Calculated properties

- CoGeO3 (R32): GGA-PBEsol volume 9.6 Å³ per atom [expt.: CoGeO3 (C2/c): volume 11.11 Å³/atom (diffraction)]
- NiAu6 (No. 166): PET-OMat-S (machine-learned potential) volume 17.0 Å³ per atom